Q: What does DFT-LDA give for AlIn₂Se₂S₂ [C2/m]?
A: The electronic density of states near the Fermi level (within about 0.2 eV) is 0.208 states/eV per atom.

Q: What does HISS give for Sc₃Pb₂ [R3̄m]?
A: The electronic density of states near the Fermi level (within about 0.2 eV) is 0.426 states/eV per atom.

Q: What does r2SCAN meta-GGA give for Zr2RuSi2 [Immm]?
A: The electronic density of states near the Fermi level (within about 0.2 eV) is 0.517 states/eV per atom.

Task: estimate the HSE06 hybrid DFT result for ZrTiZnGa [I4̄m2].
Answer: electronic density of states near the Fermi level (within about 0.2 eV) 0.624 states/eV per atom and average vF 3.788 10⁵ m/s

Q: What does HSE06 hybrid DFT give for CoAuSn₄ [P4/mmm]?
A: The electronic density of states near the Fermi level (within about 0.2 eV) is 0.430 states/eV per atom.

Task: estimate the SOGGA result for BaSrSb [P4/nmm].
Answer: electronic density of states near the Fermi level (within about 0.2 eV) 1.618 states/eV per atom

Q: What does r2SCAN meta-GGA give for Zr₂WS₆ [C2/m]?
A: The electronic density of states near the Fermi level (within about 0.2 eV) is 0.544 states/eV per atom.

Task: estimate the r²SCAN+SOC result for Ru₇Ir [P6̄m2].
Answer: electronic density of states near the Fermi level (within about 0.2 eV) 0.742 states/eV per atom

Q: What does TASK give for monoclinic NiTi?
A: The electronic density of states near the Fermi level (within about 0.2 eV) is 0.433 states/eV per atom and the average vF is 3.044 10⁵ m/s.

Q: What does r²SCAN+D3(BJ) give for Sn3S2Se2Te2 [P3m1]?
A: The electronic density of states near the Fermi level (within about 0.2 eV) is 0.208 states/eV per atom.

Q: What does SCAN give for Pd₂B [Pnnm]?
A: The electronic density of states near the Fermi level (within about 0.2 eV) is 0.257 states/eV per atom.

Task: estimate the GAM result for MgHgS2 [I41/amd] (on the lattice of MgCdS2).
Answer: electronic density of states near the Fermi level (within about 0.2 eV) 0.123 states/eV per atom

Q: What does DFT-LDA give for γ′-trinickel aluminide (biaxially strained by +1.6% in the (001) plane) (remark: doubtful: the smearing may have much effect on the result)?
A: The electronic density of states near the Fermi level (within about 0.2 eV) is 1.166 states/eV per atom, the average vF is 2.106 10⁵ m/s and the largest local magnetic moment (spin contribution) is 0.000 μB.
In experiments on unstrained Ni3Al (cubic Cu3Au type (L1_2), Pm-3m), the ordered moment is 0.075 μB (for Ni, magnetisation).

Task: estimate the DFT (PBEsol) result for Ti₃Zn₂Si [P4/mmm] (in the unit cell of Ti₃Zn₂Ga).
Answer: electronic density of states near the Fermi level (within about 0.2 eV) 0.973 states/eV per atom, intraband plasma frequency ωp (isotropic average) 4.212 eV, basal-plane Drude plasma energy ħω_p 4.803 eV, ħω_p,c 2.665 eV, product of resistivity and electron mean free path, averaged over directions 9.812 10⁻¹⁶ Ω m² and product of resistivity and electron mean free path in the ab plane 7.296 10⁻¹⁶ Ω m²

Q: What does DFT-LDA give for Pb₂HgSTe₂ [P3̄m1]?
A: The electronic density of states near the Fermi level (within about 0.2 eV) is 0.169 states/eV per atom.

Q: What does r²SCAN+rVV10+SOC give for CaRh₂TlPb [I4mm] (external pressure of 5 GPa)?
A: The electronic density of states near the Fermi level (within about 0.2 eV) is 0.414 states/eV per atom.